DFT results

With revPBE, we obtain for Ru2TiAl (P4/mmm) (remark: doubtful: it includes the strain energy of another functional's geometry) a formation energy referenced to the Pm3̄m phases of RuAl and RuTi of -47.22 meV atom⁻¹. With DFT (PBE), we obtain for B3 ZnO (at 12 GPa) a theoretical minimum direct band gap of 0.782 eV. Experimentally, ZnO (zinc blende, F-43m) at ambient pressure has a band gap of 3.27 eV. Calculations on BaCl2 (Fm-3m) (on the lattice of SrCl2) with DFT (PBEsol) yield a theoretical minimum direct band gap of 5.489 eV. Calculations on chalcopyrite-type LiPN₂ (at 20 GPa) with DFT (PBEsol) (remark: without LO-TO splitting) yield an ω_max(Γ) of 1094 cm-1. Calculations on LaScO3 (P-6m2) (at 1.5 GPa) with DFT (PBEsol) yield a softest optical mode frequency at q = 0 (negative if unstable) of 117.5 cm-1, an average lattice thermal conductivity at room temperature of 10.69 W m⁻¹ K⁻¹, a lattice thermal conductivity perpendicular to the c axis at room temperature of 9.328 W m⁻¹ K⁻¹, a c-axis phonon thermal conductivity κph at room temperature of 13.43 W m⁻¹ K⁻¹ and a directionally averaged lattice thermal conductivity at room temperature without isotope scattering of 10.70 W m⁻¹ K⁻¹. With MS2, we obtain for ordered In₀.₅Sc₀.₅N (P4̄m2) a ΔEf of -0.81 eV/atom. With r2SCAN meta-GGA, we obtain for LuNi₂Si₂ (I4/mmm) a lattice constant a of 3.893 Å, a c lattice constant of 9.427 Å, a ρ of 8.102 g cm⁻³ and a mean nearest-neighbor separation of 2.417 Å. Calculations on ZrHfC (R3m) with DFT (PBEsol) yield a cell volume per atom of 16.3 A^3/atom. Calculations on MgZnO2 (P4/mmm) (+0.8% biaxial strain in the (110) plane) with rigid-ion Morse (force field) yield a strain energy Es of 1.194 meV atom⁻¹ and an avg. in-plane stress (+ = tension) of 2.519 GPa. Calculations on CaAg (P4/mmm) with r2SCAN meta-GGA yield a density of states within about 0.4 eV of the Fermi energy of 0.637 states/eV per atom. Calculations on Zr₂CN (P6̄m2) with DFT (PBEsol) yield a density of states within about 0.2 eV of the Fermi energy of 0.228 states/eV per atom. Calculations on dyscrasite (Ag₃Sb) (Pmm2) with PET-MAD-S 1.6 (machine-learned potential) yield a softest optical mode frequency at q = 0 (negative if unstable) of 45.92 cm-1. Calculations on AlB2-type ZrB₂ (-0.5% biaxial strain in the (10-10) plane) with DFT (PBEsol) yield a cell volume per atom of 10.0 A^3/atom. Experimentally, unstrained ZrB2 (P6/mmm) has a volume of 10.18 Å³/atom (diffraction). With r2SCAN meta-GGA, we obtain for AlB2-type HfB2 (P6/mmm) (-0.8% uniaxial strain along [0001]) a room-temperature resistivity of 4.9 μΩ-cm. Experiment gives unstrained HfB2 (P6/mmm) a resistivity of 10 μΩ cm. With PET-OMAD-S (machine-learned potential), we obtain for CuAu-ordered InGaSb2 (P-4m2) an elastic stiffness constant C44 of 29.87 GPa, a Poisson's ratio (Voigt–Reuss–Hill average) of 0.274, a Vickers hardness (empirical model) of 3.430 GPa, a polycrystalline longitudinal sound velocity of 3.596 km s⁻¹, a polycrystalline shear wave velocity of 2.007 km s⁻¹ and a Debye temperature derived from elastic moduli of 210.6 K. Calculations on C16 Al₂Cu (at 6 GPa) with EAM (force field) yield a cell volume per atom of 14.1 A^3/atom. When Al2Cu (I4/mcm) at ambient pressure is measured, the volume is 14.96 Å³/atom (diffraction). Calculations on elpasolite Cs₂NaInF₆ with DFT (PBEsol) yield a Poisson's ratio (Voigt–Reuss–Hill average) of 0.272, a polycrystalline longitudinal sound velocity of 3.679 km s⁻¹, a polycrystalline shear wave velocity of 2.058 km s⁻¹ and a Debye temperature derived from elastic moduli of 263.0 K. With r2SCAN meta-GGA, we obtain for cubic Laves phase CaNi₂ a λ of 0.223 and an electronic MFP λe (T = 300 K) of 6.165 nm. Calculations on SnAu₅ (F4̄3m) with PBE+D3(BJ) yield a density of states within about 0.2 eV of the Fermi energy of 0.562 states/eV per atom. With DFT (PBE), we obtain for B1 ScS a density of states within about 0.4 eV of the Fermi energy of 0.528 states/eV per atom. With PET-OMAD-S (machine-learned potential), we obtain for Y3ZrB8 (P6/mmm) a Debye temperature derived from elastic moduli of 788.4 K. Calculations on TaMoN (R3m) with DFT (PBEsol) yield a ΔEf of -0.60 eV/atom. Calculations on Na2HgO2 (I4/mmm) (at 2.5 GPa) with DFT (PBEsol) yield a lattice constant a of 3.328 Å, a c lattice constant of 13.25 Å, a ρ of 6.302 g cm⁻³, a mean nearest-neighbor separation of 2.112 Å, a d_min(O–first shell) of 1.984 Å and a longest center-to-vertex distance in the O coordination polyhedron of 1.984 Å. As measured, Na2HgO2 (I4/mmm) at ambient pressure has a = 3.42 Å. With DFT (PBEsol), we obtain for L10 PdAg a room-temperature resistivity of 2.1 μΩ-cm.